SnHgNb6 in #200
functional: MACE-MPA-0 (machine-learned potential)
longitudinal speed of sound in a polycrystal: 4.636 km/s
transverse speed of sound in a polycrystal: 2.572 km/s
elastic Debye temperature: 320.2 K

Ga3PAs2 in #25, +3% biaxial strain in the (100) plane, other dimensions held
functional: PBEsol
mean distance to the nearest neighbour: 2.442 Å
shortest distance from P to its first shell of neighbours: 2.415 Å
longest distance from P to its first shell of neighbours: 2.431 Å

TiTa2CN2 in #6
functional: WC
density of states within about 0.2 eV of the Fermi level: 0.396 states/eV per atom

GeSb2Te4 in #166
functional: WC
remark: doubtful
density of states within about 0.2 eV of the Fermi level: 0.335 states/eV per atom

BC2P in Pmm2
functional: PBEsol
formation energy: 0.19 eV per atom

Ga6P5As in P3m1
functional: PBEsol
density: 4.377 g/cm³
mean distance to the nearest neighbour: 2.359 Å
lattice constant a: 3.870 Å
lattice constant c: 18.96 Å
mean distance from the Ga site to its 4 nearest neighbours: 2.370 Å

wurtzite MgTe, at 3 GPa
functional: HSE06@PBE
calculated band gap: 3.65 eV
measured: MgTe (β, wurtzite, P63mc) at ambient pressure: band gap = 3.49 eV (direct)

tetragonal HfO2
functional: PBEsol
formation energy: -3.64 eV per atom
measured: HfO2 (monoclinic, P21/c): formation enthalpy = -1145 kJ/mol

InSc2N3 in #12, C2/m order with 39% unlike pairs
functional: PBEsol
calculated band gap: 0.79 eV

Al2ZnP2I2 in #160, at 1 GPa
functional: rVV10
volume: 26.6 Å³ per atom

Cd2SSe in P-4m2
functional: PBEsol
lowest optical phonon at the zone centre (negative if imaginary): 48.27 cm⁻¹

Nb2Hf2C3N in #160
functional: LDA
density: 10.96 g/cm³
mean distance to the nearest neighbour: 2.229 Å
lattice constant a: 3.163 Å
lattice constant c: 31.10 Å
mean distance from the Nb site to its 6 nearest neighbours: 2.224 Å

PtNiSi2 in Pmc21
functional: PBE
remark: doubtful: the average over energy may be far from the value at the Fermi level itself, and can even change the other way
density of states within about 0.4 eV of the Fermi level: 0.294 states/eV per atom

NiFe5 in #65, -1.5% biaxial strain in the (001) plane
functional: PET-OMat-S (machine-learned potential)
energy relative to the unstrained cell: 5.022 meV/atom
mean in-plane stress, positive in tension: -4.778 GPa

Sn2Co3S2 in #166
functional: PBEsol
lattice constant a: 5.296 Å
lattice constant c: 12.97 Å
density: 7.564 g/cm³
mean distance to the nearest neighbour: 2.287 Å
shortest distance from S to its first shell of neighbours: 2.142 Å
longest distance from S to its first shell of neighbours: 2.142 Å
measured: a = 5.372, c = 13.197 Å (powder neutron diffraction at room temperature), density = 7.25 g/cm³ (rhombohedral, 298 K, calculated from X-ray cell)

Pd2CoFe2 in #107
functional: EAM (force field)
lowest optical phonon at the zone centre (negative if imaginary): 113.5 cm⁻¹

Mn4GaAlP4 in C2/m
functional: SevenNet-0 (machine-learned potential)
remark: doubtful: it relaxed to a cell whose proportions differ from the given one's by over 8%
shear modulus (Hill average): 63.69 GPa
Young's modulus (Hill average): 175.5 GPa

Ni3SO6 in #146, -0.75% biaxial strain in the (0001) plane
functional: MACE-MPA-0 (machine-learned potential)
remark: not the ground state
volume: 9.3 Å³ per atom

NbLiO3 in #63
functional: SCAN
energy relative to the R3c structure: 166.2 meV/atom

Co2SiGe in Pmc21
functional: PBE
density: 7.295 g/cm³
mean distance to the nearest neighbour: 2.310 Å
lattice constant a: 3.044 Å
lattice constant b: 6.085 Å
lattice constant c: 5.372 Å
mean distance from the Co site to its 10 nearest neighbours: 2.544 Å

Mg2CdZn2Te5 in Imm2, +0.75% biaxial strain in the (010) plane
functional: PBE0+D3(BJ)-ATM
calculated smallest direct gap: 2.866 eV

AlB2Sb3 in P3m1
functional: vdW-DF-cx
density of states within about 0.4 eV of the Fermi level: 0.393 states/eV per atom

ordered PtPdGe0.5Si1.5 in #6
functional: PET-OMAD-S (machine-learned potential)
shear modulus (Hill average): 59.99 GPa
Young's modulus (Hill average): 160.5 GPa

Fe2Ti2Ba2As4O in #139, +1.2% biaxial strain in the (001) plane
functional: CHGNet 0.3.0 (machine-learned potential)
energy relative to the unstrained cell: 1.631 meV/atom
mean in-plane stress, positive in tension: 0.946 GPa